Calculations on Heusler LiAg2In (under uniaxial strain of +2% in the [111] direction) with CHGNet 0.3.0 (machine-learned potential) yield an atomic volume of 18.5 Å³ per atom. As measured, unstrained LiAg2In (Fm-3m) has a volume of 17.72 Å³/atom (diffraction).
With DFT-PBE, we obtain for ZrGeO4 [Cmmm] a me* of 0.35 m0.
Calculations on Ge2ZrTiO8 [P2] (+1.5% biaxial strain in the (001) plane, other dimensions held) with rigid-ion Morse (force field) yield an elastic strain energy of 8.986 meV per atom and a mean in-plane normal stress in the tension-positive convention of 7.971 GPa.
With Stillinger-Weber (force field), we obtain for Cd2ZnSeTe2 [Imm2] (+6.75% shear strain between [010] and [001]) an elastic strain energy of 12.23 meV per atom and a shear stress of 1.943 GPa.
Calculations on WReS4 [#187] (external pressure of 4.5 GPa) with rev-vdW-DF2 yield an electronic DOS in a window of about ±0.2 eV centered on the Fermi energy of 0.527 states/eV per atom and a maximum local spin moment of 0.000 μ_B.
With DFT-PBEsol, we obtain for Sc2GaBiO6 [Cm] a me* of 1.15 m0.
Calculations on Zn3SeTe2 [I4/mmm] with PET-OMAD-S (machine-learned potential) (remark: without LO-TO splitting) yield a highest Γ-point phonon frequency of 160 cm^-1.
Calculations on trirutile MgSb2O6 ((001) plane strained biaxially by +1.5%) with DFT-PBE yield an atomic volume of 11.9 Å³ per atom. Experimentally, unstrained MgSb2O6 (P42/mnm) has a volume of 10.97 Å³/atom (diffraction).
With DFT-PBE, we obtain for PbRuAs2 [#160] (remark: doubtful: it includes the strain energy of another functional's geometry) a ΔHf of 0.23 eV/atom.
With DFT-r2SCAN, we obtain for GaInNSb [#156] an electronic DOS in a window of about ±0.4 eV centered on the Fermi energy of 0.248 states/eV per atom.
Calculations on Y4InN5 [Immm] (on the lattice of Sc4InN5) with DFT-PBEsol yield a calculated Eg of 0.29 eV.
With DFT-PBEsol, we obtain for ordered Mg0.125Cd0.375Zn0.5O [#156] ((0001) plane strained biaxially by +2%) a me* of 0.09 m0.
Calculations on Sc2ZrN2S2 [#187] (lattice fixed to that of Lu2ZrN2S2) with DFT-HSE06 yield a calculated Eg of 1.42 eV.
Calculations on SrAlGa [#187] with DFT-PBEsol yield an electronic DOS in a window of about ±0.2 eV centered on the Fermi energy of 0.533 states/eV per atom and a ⟨vF⟩ of 4.755 10⁵ m/s.
Calculations on Sr2GeTe3 [#164] with DFT-PBEsol yield a mass density of 5.350 g/cm3, an avg. NN distance rNN of 3.175 Å, a cell parameter a of 4.504 Å, a lattice constant c of 22.28 Å and a ⟨dNN⟩ (Sr site, 6-fold coordination) of 3.273 Å.
Calculations on WGeSi [#107] ((001) plane strained biaxially by +1.5%, remaining dimensions unchanged) with SevenNet-l3i5 (machine-learned potential) yield an elastic strain energy of 10.19 meV per atom and a mean in-plane normal stress in the tension-positive convention of 7.168 GPa.
Calculations on In3BN4 [#156] with DFT-r2SCAN yield a hole effective mass (harmonic mean over directions) of 0.192 m0.
Calculations on CuSn4 [#68] ((010) plane strained biaxially by +3%, remaining dimensions unchanged) with DFT-PBEsol (remark: doubtful: the k-mesh, or the interpolation on it, may be too coarse) yield an avg. NN distance rNN of 2.803 Å, a smallest first-neighbour distance of copper of 2.803 Å and a longest center-to-vertex distance in the Cu coordination polyhedron of 2.817 Å.
Calculations on LiH2N [Pccn] with HSE06@PBE yield a calculated lowest direct bandgap of 4.625 eV.
With DFT-PBE, we obtain for orthorhombic BaTiO3 ((010) plane strained biaxially by -3%) a longest center-to-vertex distance in the Ba coordination polyhedron of 2.969 Å and a perpendicular strain ε⊥ along the (010) normal of 1.384 %.
With DFT-PBE, we obtain for A-type Y2O3 [#164] an atomic volume of 13.7 Å³ per atom. In experiments on Y2O3 (Ia-3), the volume is 14.87 Å³/atom (diffraction).
Calculations on GaSb [#119] (under uniaxial strain of -1.5% in the [110] direction) with PET-MAD-S 1.6 (machine-learned potential) yield a lowest zone-centre optic mode frequency (negative when imaginary) of 74.99 cm^-1.
Calculations on AgPd6AuSn4 [#164] with DFT-r2SCAN yield a ΔHf of -0.41 eV/atom.
With DFT-HSE06, we obtain for ScGa2AlO6 [R3] a calculated Eg of 5.55 eV.
Calculations on hexagonal MoP with optB88-vdW yield an electronic DOS in a window of about ±0.2 eV centered on the Fermi energy of 0.412 states/eV per atom, a ⟨vF⟩ of 5.910 10⁵ m/s, a Hill-averaged shear modulus GH of 128.5 GPa, a Young's modulus E in the Hill approximation of 319.9 GPa, an elastic modulus C11 of 323.8 GPa and an elastic modulus C12 of 116.3 GPa.
Calculations on TeMoO6 [#11] with DFT-HSE06 yield a calculated Eg of 0.00 eV.
Calculations on a two-dimensional crystal of PtZrSSe3 (-1.5% equibiaxial in-plane strain) with HSE06@PBE yield a calculated lowest direct bandgap of 1.628 eV.
Calculations on LaBrCl2 [#6] (under uniaxial strain of +3% in the [100] direction) with SevenNet-0 (machine-learned potential) yield an elastic strain energy of 2.072 meV per atom and a σ_uniaxial (tensile > 0) of 0.740 GPa.
With DFT-r2SCAN, we obtain for NaLaZr2O6 [#44] a calculated Eg of 4.27 eV.
Calculations on MoCo2Ni [#25] with DFT-PBE yield a net magnetic moment μ of 0.53 μ_B/atom.
Calculations on InGaBSb3 [#44] with DFT-PBEsol yield a mass density of 5.856 g/cm3, an avg. NN distance rNN of 2.528 Å, a cell parameter a of 4.148 Å, a b-axis lattice constant of 4.167 Å, a lattice constant c of 18.39 Å and a ⟨dNN⟩ (B site, 4-fold coordination) of 2.403 Å.
With DFT (LDA), we obtain for ordered ZnSe0.25Te0.75 [#25] a ΔHf of -0.48 eV/atom.